| Crystal | Space group | Functional | Result | observed |
|---|---|---|---|---|
| GeLaNaS$_{4}$ | P2$_{1}$, #4 | r2SCAN | computed smallest direct gap 2.90 eV | - |
| potassium lutetium fluoride K$_{2}$LuF$_{5}$ | Cmcm, #63 | HSE06 | computed smallest direct gap 8.64 eV | - |
| thallium gallium tin selenide TlGaSn$_{2}$Se$_{6}$ | P1, #1 | HSE06 | computed smallest direct gap 2.53 eV | TlGaSn2Se6 (trigonal, R3): band gap = 1.86 eV |
| tungsten molybdenum telluride WMoTe$_{4}$ | P$\bar{6}$m2, #187 | HSE06 | computed smallest direct gap 1.27 eV | - |
| lithium indium tin selenide LiInSnSe$_{4}$ | I$\bar{4}$, #82 | HSE06 | computed smallest direct gap 2.31 eV | - |
| MnGa2Se4 | I-4 | HSE06 | computed smallest direct gap 2.76 eV | band gap = 2.67 eV (defective chalcopyrite, single crystal, 0 K, temperature-dependent optical absorption) |
| lithium beryllium palladium bromide LiBePdBr$_{5}$ | C2/m, #12 | HSE06 | computed smallest direct gap 2.23 eV | - |
| potassium bismuth titanium oxide KBiTi$_{2}$O$_{6}$ | P3, #143 | HSE06 | computed smallest direct gap 4.82 eV; ρ 4.45 g/cm³ | K0.5Bi0.5TiO3 (alloy, P4mm): optical gap = 3.01 eV (ceramic, direct-gap Tauc plot, UV-visible Tauc plot); K0.5Bi0.5TiO3 (alloy, tetragonal, P4mm): density = 5.77 g/cm³ (ceramic, 298 K, X-ray density, powder XRD Rietveld) |
| TaO(PO4) | P4/n | HSE06 | computed smallest direct gap 5.98 eV | - |
| lithium metagermanate (Li$_{2}$GeO$_{3}$) | C2/c, #15 | PBE0 | computed smallest direct gap 7.49 eV; ρ 4.46 g/cm³ | Li2GeO3 (Cmc21): optical gap = 6.0 eV, density = 3.49 g/cm³ (single crystal) |
| lead zinc iodide Pb$_{2}$ZnI$_{6}$ | Pm, #6 | HSE06 | computed smallest direct gap 3.20 eV | - |
| BLiMgS$_{3}$ | P6$_{3}$22, #182 | HSE06 | computed smallest direct gap 2.38 eV | - |
| calcium magnesium gallium nitride Ca$_{2}$MgGaN$_{3}$ | Cm, #8 | HSE06 | computed smallest direct gap 2.04 eV | - |
| lutetium niobate (LuNbO$_{4}$) | P2/c, #13 | HSE06 | computed smallest direct gap 5.22 eV | - |
| double perovskite Ba$_{2}$CaO$_{6}$Te | - | r2SCAN+rVV10 | computed smallest direct gap 4.24 eV | - |
| AgC$_{2}$O$_{6}$Rh | R$\bar{3}$c, #167 | HSE06 | computed smallest direct gap 3.69 eV | - |
| yttrium(III) chloride (YCl$_{3}$) | C2/m, #12 | HSE06 | computed smallest direct gap 6.03 eV | - |
| lithium copper sulfide Li$_{3}$CuS$_{2}$ | Ibam, #72 | HSE06 | computed smallest direct gap 3.11 eV; ρ 2.56 g/cm³; decomposition energy (negative if stable) -5 meV per atom | - |
| radium lead fluoride RaPb$_{2}$F$_{6}$ | P$\bar{3}$m1, #164 | HSE06 | computed smallest direct gap 6.13 eV; computed band gap with SOC 5.64 eV; ρ 7.34 g/cm³; decomposition energy (negative if stable) 14 meV per atom | - |
| Mo$_{2}$SeTe$_{3}$ | P3m1, #156 | HSE06 | computed smallest direct gap 1.13 eV | - |
| Ga$_{2}$GeTe | I$\bar{4}$2d, #122 | HSE06 | computed smallest direct gap 1.03 eV | - |
| TlAg3Se2 | C2/m | HSE06 | computed smallest direct gap 1.11 eV | - |
| thallium fluoroberyllate (Tl$_{2}$BeF$_{4}$) | P3, #143 | HSE06 | computed smallest direct gap 5.40 eV | - |
| potassium phosphide K$_{2}$P$_{3}$ | Fmmm, #69 | HSE06 | computed smallest direct gap 1.28 eV | - |
| cesium silver iodide Cs$_{2}$Ag$_{3}$I$_{7}$ | Pm, #6 | HSE06 | computed smallest direct gap 1.48 eV | - |
| (NO2F)(ClF5) | Cm | HSE06 | computed smallest direct gap 5.35 eV | - |
| cesium indium fluoride CsInF$_{4}$ | P4/mbm, #127 | HSE06 | computed smallest direct gap 7.17 eV | - |
| lithium mercury chloride Li$_{2}$HgCl$_{2}$ | I4/mmm, #139 | HSE06 | computed smallest direct gap 3.40 eV | - |
| magnesium zinc nitride MgZn$_{2}$N$_{2}$ | P$\bar{3}$m1, #164 | HSE06 | computed smallest direct gap 1.46 eV; ρ 5.56 g/cm³ | - |
| tungsten molybdenum telluride WMo$_{2}$Te$_{6}$ | Cm, #8 | HSE06+D3 | computed smallest direct gap 1.36 eV; ρ 9.12 g/cm³; decomposition energy (negative if stable) 9 meV per atom | - |
| PbGeF6 | R-3 | HSE06 | computed smallest direct gap 7.53 eV | - |
| BiHg2BeF7 | P1 | HSE06 | computed smallest direct gap 4.15 eV; computed band gap with SOC 3.86 eV; ρ 6.98 g/cm³; decomposition energy (negative if stable) 16 meV per atom | - |